Computed values

Experiment gives WAlO4 (C2/m) a volume of 9.78 Å³/atom (diffraction). WAlO4 (No. 14) was studied in AM05, where its volume equals 10.2 Å^3/atom.